Ca3Ag2F8 in #10, (100) surface, t_film = 20.0 Å | hybrid DFT (HSE06) (remark: doubtful: the cell may not be fully relaxed) | calculated min. direct gap 3.901 eV
Bi2Sb2STe5 in #10, 2D slab, 1 monolayer | rVV10 | calculated min. direct gap 1.016 eV
SnGe3Se3Te in R3m, (11-20) surface, 10.1 Å film | HISS+SOC | calculated min. direct gap 1.416 eV
MgCd3S3Se in #156, (11-20) surface, t_film = 10.4 Å | hybrid DFT (HSE06) | calculated min. direct gap 2.699 eV
CdSiPAs in #9 | HISS | calculated min. direct gap 2.076 eV
AgAlSe2 in P3m1, (11-20) surface, 7.4 Å film | hybrid DFT (HSE06) | calculated min. direct gap 3.087 eV [experiment: bulk AgAlSe2 (I-42d): band gap 2.55 eV]
YScCSe in #186, (11-20) surface, t_film = 5.4 Å | DFT (r2SCAN) | calculated min. direct gap 0.625 eV
CsRbSb2S4 in C2, (100) surface, 15.8 Å film | optPBE-vdW | calculated min. direct gap 1.890 eV
titanium disulphide (TiS2) in #186, 2D slab, 2-layer stack | optPBE-vdW (remark: doubtful: the gap is so narrow that the bands may be crossed or inverted) | calculated min. direct gap 0.417 eV
WMoS2Te2 in P2/m, sheet, 1 layer | optB88-vdW | calculated min. direct gap 1.533 eV
HfZrTi2Se8 in #12, 2D slab, 2-layer stack | MS-PBEl (remark: doubtful: the gap is so narrow that the bands may be crossed or inverted) | calculated min. direct gap 0.112 eV
Mg4CdTe5 in #160, (11-20) surface, t_film = 9.1 Å | hybrid DFT (HSE06) | calculated min. direct gap 3.036 eV
MgHgZn2S4 in R3m | hybrid DFT (HSE06) | calculated min. direct gap 2.002 eV
InSnBr3 in R-3, (0001) surface, 14.2 Å film | DFT-PBEsol | calculated min. direct gap 2.287 eV
Hf4ZrS8Te2 in #12, 2D slab, 2-layer stack | HSE06+D3 | calculated min. direct gap 0.679 eV
InGeI3 in #63, (110) surface, t_film = 8.3 Å | DFT (r2SCAN) | calculated min. direct gap 2.258 eV
Cs3Rb2I5 in #12, (100) surface, t_film = 15.3 Å | DFT-PBEsol | calculated min. direct gap 2.923 eV
CsPdBr3 in #12 | rev-vdW-DF2 | calculated min. direct gap 1.213 eV
FrLiPo in #129, (100) surface, t_film = 12.9 Å | hybrid DFT (HSE06) | calculated min. direct gap 1.880 eV
In2Ga2S5Se in #5, (100) surface, t_film = 13.9 Å | DFT (r2SCAN) (remark: doubtful: the cells may differ in a second way, such as a distortion that only some of them made, so their differences needn't come from the stated change) | calculated min. direct gap 1.304 eV
SnI2O6F2 in #4, 2D slab, 1 monolayer | HSE06+D3 | calculated min. direct gap 5.148 eV [experiment: bulk SnI2O6F2 (P21): band gap 4.08 eV]
SnGe3 in #63, (001) surface, 8.3-Å-thick slab passivated with hydrogen | r²SCAN+SOC | calculated min. direct gap 1.380 eV
Pb3Sn2S4Se in #107, (100) surface, t_film = 6.2 Å | hybrid DFT (HSE06) (remark: doubtful: the cells may differ in a second way, such as a distortion that only some of them made, so their differences needn't come from the stated change) | calculated min. direct gap 1.229 eV
Bi4Sb2SeTe8 in #8, 2D slab, 2-layer stack | sX-LDA | calculated min. direct gap 0.760 eV